shandite Co3In2S2 / PBEsol / atomic volume 15 Å^3/atom; vs measured: volume = 15.93 Å³/atom (diffraction)
Sn2Ge3SiN8 [Cm], uniaxially strained by +2.4% along [001] / PET-OMAD-S (machine-learned potential) / atomic volume 11 Å^3/atom
magnesium nickel titanium oxide MgNi2Ti2O8 [Cmce] / PBE+U / atomic volume 11 Å^3/atom
SnGeSi4O12 [C2], (001) biaxial strain, ε = +1% / rigid-ion Morse (force field) / atomic volume 15 Å^3/atom
ScBN2 [C2/m] / rVV10 / atomic volume 10 Å^3/atom
bismuth oxide Bi2O3 [P-3m1], P = 3 GPa / LDA / atomic volume 15 Å^3/atom; vs measured: Bi2O3 (P-421c) at ambient pressure: volume = 16.91 Å³/atom (diffraction)
nickel aluminum carbide Ni9Al3C [P4/mmm] / PBE / atomic volume 11 Å^3/atom
CuCrS2 [R3m], +1% biaxial strain in the (0001) plane / r2SCAN / atomic volume 17 Å^3/atom; vs measured: unstrained CuCrS2 (R3m): volume = 16.20 Å³/atom (4 K, diffraction)
ordered Zr0.25Ti1.75N [Amm2], uniaxially strained by -1% along [001] / PET-MAD-S 1.6 (machine-learned potential) / atomic volume 13 Å^3/atom
CuCoOS [Cm] / PET-OMat-S (machine-learned potential) / atomic volume 15 Å^3/atom
ZrPtSi [F-43m], -1% biaxial strain in the (001) plane / PBE / atomic volume 19 Å^3/atom; vs measured: unstrained ZrPtSi (Pnma): volume = 16.17 Å³/atom (295 K, diffraction)
intermetallic EuAg4In8 [Fmmm] / PBE+U / atomic volume 24 Å^3/atom
cotunnite-type SrCl2 [Pnma] / AM05 / atomic volume 26 Å^3/atom; vs measured: SrCl2 (Fm-3m): volume = 28.30 Å³/atom (diffraction)
β-Ge3N4, (0001) biaxial strain, ε = +2.4% / PBE / atomic volume 13 Å^3/atom
intermetallic NaSn5 [P-421m] / r2SCAN / atomic volume 30 Å^3/atom
AlBN2 [Pmm2] / rev-vdW-DF2 / atomic volume 11 Å^3/atom
Y2CdP2Br2 [R3m], +0.75% biaxial strain in the (0001) plane / PET-MAD-S 1.6 (machine-learned potential) / atomic volume 30 Å^3/atom
ordered CdSe0.5Te0.5 [R3m] / PBEsol / atomic volume 31 Å^3/atom
tantalum titanium vanadium oxide TaTi2VO8 [Cm] / PBEsol / atomic volume 12 Å^3/atom
chromium platinum cobalt oxide CrPt2CoO4 [P-1], (010) biaxial strain, ε = +1.6% / PBEsol / atomic volume 11 Å^3/atom
ordered In0.5Ga0.5N [P-4m2], (001) biaxial strain, ε = +1% / PBEsol / atomic volume 13 Å^3/atom
SrCdPCl [Pmm2] / PBE / atomic volume 27 Å^3/atom
VW2CN2 [P3m1], P = 2 GPa / r2SCAN / atomic volume 12 Å^3/atom
Hf2ZrSe3Te3 [P3m1], +0.5% biaxial strain in the (0001) plane / PBE+D3(BJ) / atomic volume 27 Å^3/atom